With DFT (PBEsol), we obtain for a sheet of GeSb₂Te₄ (uniaxially strained by +2% along a shortest lattice vector) a mean distance to the closest neighbouring atom of 2.941 angstrom, a thickness d from the bottommost to the topmost atom of 10.84 angstrom, a shortest Ge–X distance (X in the first shell) of 2.786 angstrom, a longest Ge bond length in the first coordination shell of 2.812 angstrom and a lateral strain ε_lat (in-plane) of -0.493 %.
Calculations on SnSi₄O₉ (C2, no. 5) (under 3 GPa) with HSE06 hybrid DFT yield a longest O bond length in the first coordination shell of 1.843 angstrom and a ΔV/V0 of -2.273 %.
With HSE06 hybrid DFT, we obtain for PuSb (Fm-3m) a N(E) within ~0.2 eV of EF of 1.473 states/eV per atom, an electron spin polarization in an energy window around EF of 88.74 % and a maximum local spin moment of 5.106 μ_B. As measured, PuSb (Fm-3m) has an ordered moment of 0.75 μB (single crystal, for Pu, neutron diffraction).
Calculations on In₂Pt (I4/mcm, no. 140) with SCAN+rVV10 yield a N(E) within ~0.4 eV of EF of 0.368 states/eV per atom.
With MACE-MPA-0 (machine-learned potential), we obtain for RuCo2IrRh2Al6 (Fmm2) an average volume per atom of 13 Å³/atom.
With r2SCAN meta-GGA, we obtain for Sr4SO3 (P-43m) a volumetric mass density of 3.585 g/cc, a mean distance to the closest neighbouring atom of 2.500 angstrom, a cell length a of 5.842 angstrom and an average distance from the Sr site to its 4 nearest neighbors of 2.537 angstrom.
With DFT (PBEsol), we obtain for Heusler AlNi₂Cr a N(E) within ~0.4 eV of EF of 1.000 states/eV per atom, an electron spin polarization in an energy window around EF of 17.94 % and a maximum local spin moment of 2.408 μ_B.
Calculations on AlIn₃P₃As (P3m1, no. 156) with HSE06 hybrid DFT yield a calculated band-gap energy of 1.4 eV.
With PET-OMAD-S+D3(BJ) (machine-learned potential), we obtain for C₈H₆N₂O₂Se₄ (P-1, no. 2) (-0.8% equibiaxial strain in (100)) an average volume per atom of 12 Å³/atom.
With DFT (PBEsol), we obtain for ScLiO₂ (R-3m, no. 166) an electron effective mass of 0.56 m_e.
Calculations on Sn₄Nb (I-42m, no. 121) with r2SCAN meta-GGA yield a N(E) within ~0.4 eV of EF of 0.496 states/eV per atom.
With PET-OMat-S (machine-learned potential), we obtain for Zn₃Pt₂Er (P6/mmm, no. 191) an average volume per atom of 17 Å³/atom.
With B3LYP, we obtain for Sr₂OTe (P4/nmm, no. 129) an energy at which optical absorption first reaches 10 per micrometre of 4.377 eV, a reflectivity at 589 nm of 13.85 %, a 589 nm refractive index of 2.185, an imaginary refractive index (589 nm) of 0.000, a 193 nm refractive index of 2.338 and an imaginary refractive index (193 nm) of 1.294.
With DFT (PBEsol), we obtain for SnRaCl₆ (R-3, no. 148) a lowest zone-centre optic mode frequency (negative when imaginary) of 34.39 cm^-1.
Calculations on TiSe (Pnma, no. 62) with LAK yield a N(E) within ~0.4 eV of EF of 0.545 states/eV per atom.
With PET-OMAD-S (machine-learned potential), we obtain for AlSnIr₂Zr₂ (P-6m2, no. 187) (remark: without LO-TO splitting) a top zone-centre optical mode of 313 cm^-1.